Simulation summary

Calculations on substitutional Na on the Ca site (Na(Ca)) (8-fold site) in monoclinic Ir2Ca3Si4 in C2/m (sublattice concentration 1/9) with DFT-r2SCAN yield a density of states within about 0.4 eV of the Fermi energy of 0.372 states/eV per atom.
Calculations on the (001) monoclinic In5Cu2Sr surface in C2/m (film 8.1 angstroms in thickness) with DFT-r2SCAN yield a density of states within about 0.2 eV of the Fermi energy of 0.431 states/eV per atom.
Calculations on tetragonal Al4Y5La in P4/mmm with MGGAC yield a calculated electronic band gap of 0.00 eV.
Calculations on the (001) tetragonal Cu3NiPt2 surface in I41/amd (film 16.5 angstroms in thickness) with MACE-MPA-0 (machine-learned potential) yield a surface energy per unit area of 1.50 J/m2.
Calculations on the (100) tetragonal Y3Ge2 surface in P4/mbm (film 11.3 angstroms in thickness) with HISS yield a work function Φ of 3.05 eV.
With DFT (LDA), we obtain for a neutral Ga vacancy (V(Ga)) (site 2 of 4) in monoclinic Ga4InAsSb4 in Cm (30-atom simulation cell, with respect to the elemental phases) (remark: doubtful: it includes the strain energy of another functional's geometry) an energy of formation of 2.30 eV.
Calculations on the (001) triclinic Ni7Co4Fe surface in P-1 (film 18.0 angstroms in thickness) with DFT (LDA) (remark: doubtful: it includes the strain energy of another functional's geometry) yield a surface energy per unit area of 2.90 J/m2.
Calculations on tetragonal Nb8CN4 in P4/mmm with DFT-HSE06 yield a density of states within about 0.4 eV of the Fermi energy of 0.420 states/eV per atom, a shear modulus (VRH average) of 141.5 GPa, an E_Hill of 364.0 GPa, an elastic constant C11 of 576.6 GPa, an elastic constant C12 of 160.6 GPa and an elastic constant C13 of 141.1 GPa.
Calculations on rhombohedral Co2Fe2Mn3 in R-3m with MACE-MPA-0 (machine-learned potential) yield a cell volume per atom of 10.7 Å^3/atom.
Calculations on a neutral P vacancy in Al2PAs in C2/m (32-atom cell, from the pure elements) with r²SCAN+SOC (remark: doubtful: it includes the strain energy of another functional's geometry) yield an energy of formation of 2.00 eV.
Calculations on the (100) surface of Ba2InO3F in P4/nmm (8.3 Å film) with MACE-MPA-0 (machine-learned potential) yield a surface energy per unit area of 0.65 J/m2.
Calculations on the (010) orthorhombic Zn2BeS3 surface in Imm2 (film 5.5 angstroms in thickness) with DFT-HSE06 yield a mean nearest-neighbour distance of 2.174 Å, a film thickness (nucleus to nucleus) of 3.676 Å and a shortest nearest-neighbor distance of 2.117 Å.
With TM, we obtain for the (10-10) hexagonal In3CuIr2Mg3 surface in P-62m (film 19.8 angstroms in thickness) a work function Φ of 4.16 eV.
With r²SCAN+SOC, we obtain for substitutional Y on the La site (Y(La)) (15-fold site) in monoclinic Sn5Pd2La4 in C2/m (sublattice concentration 1/12) a density of states within about 0.4 eV of the Fermi energy of 0.474 states/eV per atom.
With DFT-r2SCAN, we obtain for monoclinic VMnCoS4 in Cm (remark: doubtful) a density of states within about 0.4 eV of the Fermi energy of 0.459 states/eV per atom, a spin polarisation in the vicinity of the Fermi level of 7.20 %, a shear modulus (VRH average) of 37.26 GPa, an E_Hill of 93.05 GPa, a highest Gamma-point phonon wavenumber of the calculated cell of 379.3 1/cm and a maximum site-projected spin moment of 2.995 Bohr magnetons.
With vdW-DF2, we obtain for tetragonal Al4NiY2Si2 in I4/mmm a calculated electronic band gap of 0.00 eV.
Calculations on the (100) surface of Ti2Au3 in P4/nmm (8.4 Å film) with MACE-MPA-0 (machine-learned potential) yield a surface energy per unit area of 1.53 J/m2.
Calculations on the (11-20) trigonal Cu2Ni3Co surface in P3m1 (film 7.4 angstroms in thickness) with DFT-r2SCAN yield a density of states within about 0.2 eV of the Fermi energy of 0.741 states/eV per atom, a spin polarisation in the vicinity of the Fermi level of -57.94 % and a maximum site-projected spin moment of 2.102 Bohr magnetons.
With r²SCAN+D3(BJ), we obtain for the neutral Se self-interstitial (Se(i)) in trigonal VWS3Se in P3m1 (36-atom simulation cell, with respect to the elemental phases) an energy of formation of 1.93 eV.
Calculations on monoclinic Te2BiAsCl2 in Cm with rVV10 yield a harmonic mean of the directional hole effective masses of 0.556 m_0 and a ΔE_mix vs. P63mc TeAsCl and P63mc TeBiCl of 3.170 meV atom⁻¹.
With r²SCAN+rVV10, we obtain for the (010) monoclinic BiSrO2Br surface in P21/m (film 10.6 angstroms in thickness) an EA of 1.87 eV.
Calculations on a neutral Zr vacancy (V(Zr)) in monoclinic PtSnZrS6 in Cm (36 atoms per supercell) with r²SCAN+rVV10 yield a mean outward NN displacement Δr around the defect of -0.215 Å and a maximum host-atom displacement of 1.083 Å.
Calculations on substitutional Ag on the Pd site (Ag(Pd)) (12-fold site) in tetragonal GaPd5Mn in P4/mmm (sublattice concentration 1/20) with DFT-PBEsol yield a cell parameter a of 3.943 Å, a lattice constant c of 6.818 Å, an average nearest-neighbor distance at the 12-coordinate dopant site of 2.767 Å and a change in average atomic volume of 0.481 %.
With DFT-PBEsol, we obtain for substitutional Ba on the La site (Ba(La)) in cubic InAuLaSr in F-43m (sublattice concentration 1/8) a density of states within about 0.4 eV of the Fermi energy of 0.671 states/eV per atom.
Calculations on the (11-20) rhombohedral LaCa4 surface in R-3m (film 7.6 angstroms in thickness) with DFT-r2SCAN yield a surface energy per unit area of 0.60 J/m2.
When In3AuYb3Ge2 (P-62m) is measured, the band gap is 0 eV (metallic, no gap). Calculations on hexagonal In3AuYb3Ge2 in P-62m with DFT-HSE06 yield a calculated electronic band gap of 0.00 eV.
Calculations on a neutral S vacancy (V(S)) (site 4 of 5) in a sheet of W2NbS5Te (27 atoms per supercell) with DFT-r2SCAN yield a density of states within about 0.4 eV of the Fermi energy of 0.224 states/eV per atom.
Calculations on a neutral Ga-on-Ag antisite defect (Ga(Ag)) in trigonal GaAg2Mg6 in P-3m1 (36-atom simulation cell, with respect to the elemental phases) with DFT-HSE06 (remark: doubtful: it includes the strain energy of another functional's geometry) yield an energy of formation of 0.30 eV.
With DFT-r2SCAN, we obtain for BaSrRu2O6 in P63/mmc a density of states within about 0.4 eV of the Fermi energy of 0.580 states/eV per atom.
With rVV10, we obtain for a neutral Li interstitial in ZrSn3S7Se in P3m1 (36-atom cell, from the pure elements) an energy of formation of -1.66 eV.
With DFT (LDA), we obtain for the (001) surface of CdGeO3 in C2/c (5.3 Å film) (remark: doubtful: it includes the strain energy of another functional's geometry) a surface energy per unit area of 0.96 J/m2.
Calculations on the (100) orthorhombic YBO2Se surface in Cmc21 (film 8.4 angstroms in thickness) with DFT-PBEsol yield an E_vac − E_VBM of 5.05 eV.